Formula, Space group, Theory, Result, measured
monoclinic Cu3NiCl8, "C2/m, monoclinic", hybrid DFT (HSE06), computed least direct gap 2.53 eV, -
monoclinic Na2TlGa3I6, "C2/m, monoclinic", r2SCAN+rVV10, energy above hull 99 meV/atom; cohesive energy 2.60 eV/atom; density 4.76 g/cm³; formation energy with spin-orbit coupling -0.704 eV/atom, -
t-Se, -, r2SCAN+rVV10, "electrons per atom (filled shells, Se 4p) 4.0; band centre from the valence band top (filled shells, Se 4p) -3.29 eV", -
monoclinic MgGa2Al3, "C2/m, monoclinic", DFT (r2SCAN), mean Bader charge (Mg) 1.53 e; mean Bader charge (Ga) -1.16 e; mean Bader charge (Al) 0.26 e, -
orthorhombic HgSnSe, "Cmme, orthorhombic", r2SCAN+rVV10, states at the Fermi level 0.13 per eV per atom, -
La2Cu3Zn4Al, P-4m2, DFT (r2SCAN), resistivity times mean free path along worst axis 21.0 ×10⁻¹⁶ Ω m², -
orthorhombic LuSi, "Cmcm, orthorhombic", DFT (r2SCAN), mean Bader charge (Lu) 1.46 e; mean Bader charge (Si) -1.46 e, -
TiRh, Cmcm, DFT (r2SCAN), permittivity at 633 nm (ε1) 4.3; permittivity at 633 nm (ε2) 24, -
Y2Ir4AlSn3, P-4m2, DFT (r2SCAN), permittivity at 633 nm (ε1) 0.51; permittivity at 633 nm (ε2) 16, -
cubic U6Co12Ge4C, "Im-3m, cubic", DFT (r2SCAN), energy of formation -0.27 eV/atom, -
rhombohedral ScCrN2, "R-3m, rhombohedral", DFT (r2SCAN), quadrupole coupling size (Cr) 1.57 MHz; highest NQR line (Cr) 0.864 MHz; field gradient Vzz (N) -0.38 ×10²¹ V/m²; field gradient's asymmetry (N) 0.13; quadrupole coupling size (N) 0.188 MHz; highest NQR line (N) 0.148 MHz, -
CuPtCl5, C2/c, r2SCAN+U+rVV10, field gradient Vzz (Cu) 0.58 ×10²¹ V/m²; field gradient's asymmetry (Cu) 0.89; quadrupole coupling size (Cu) 3.08 MHz; highest NQR line (Cu) 1.73 MHz, -
CsRbY2Se4, P-6m2, r2SCAN+rVV10, energy of formation -2.04 eV/atom, -
hexagonal Zr3FeAl3Sn2, "P-62m, hexagonal", DFT (r2SCAN), log moment slope with log volume 3.09; hydrostatic bulk modulus 108 GPa, -
Ag2In2SiSe6, Cc, hybrid DFT (HSE06), computed band gap 1.42 eV, "band gap 1.68 eV (300 K, optical absorption edge)"
monoclinic Na2USnSe4, "P2/m, monoclinic", r2SCAN+rVV10, "sizes of spin moments (with spin-orbit coupling, U) 1.90 μB", -
orthorhombic ZrNbMo, "Imma, orthorhombic", DFT (r2SCAN), states at the Fermi level 0.92 per eV per atom, -
monoclinic MnAs4S7, "C2/m, monoclinic", r2SCAN+rVV10, energy above hull 66 meV/atom; cohesive energy 3.36 eV/atom; density 3.85 g/cm³, -
ZrRhGa4, Cmcm, DFT (r2SCAN), states at the Fermi level 0.34 per eV per atom, -
trigonal BaLuHO2, "P3_221, trigonal", r2SCAN shifted to the HSE06 gap, onset of direct absorption at 1 per μm 5.40 eV; computed onset above band gap 0.15 eV; onset of direct absorption at 10 per μm 5.41 eV; direct absorption at 589 nm 0.00 per μm; efficiency of an ideal solar cell 0.5 μm thick by direct absorption 0.0 %, -
hexagonal ErPtIn, "P-62m, hexagonal", DFT (r2SCAN), mean interband ε2 from 800 to 2500 nm 23, -
tetragonal KTlBr2, "P4/mmm, tetragonal", r2SCAN+rVV10, electron density of states mass 0.66 m_e; effective density of conduction states at 300 K 1.3e+19 per cm³; distance to the next conduction band 0.50 eV; hole mass 0.41 m_e; hole density of states mass 0.62 m_e; effective density of valence states at 300 K 1.2e+19 per cm³, -
monoclinic KTlMn2Br6, "C2/c, monoclinic", r2SCAN+U+rVV10, field gradient Vzz (K) -0.71 ×10²¹ V/m²; field gradient's asymmetry (K) 0.55; quadrupole coupling size (K) 1.03 MHz; highest NQR line (K) 0.543 MHz; field gradient Vzz (Tl) -4.09 ×10²¹ V/m²; field gradient's asymmetry (Tl) 0.27, -
tetragonal Nb3PdAg, "I4mm, tetragonal", DFT (r2SCAN), plasma frequency 4.20 eV; rms Fermi velocity 4.62 ×10⁵ m/s; resistivity times mean free path 13.8 ×10⁻¹⁶ Ω m²; lowest plasma frequency 3.32 eV; highest plasma frequency 4.57 eV; resistivity times mean free path along best axis 11.2 ×10⁻¹⁶ Ω m², -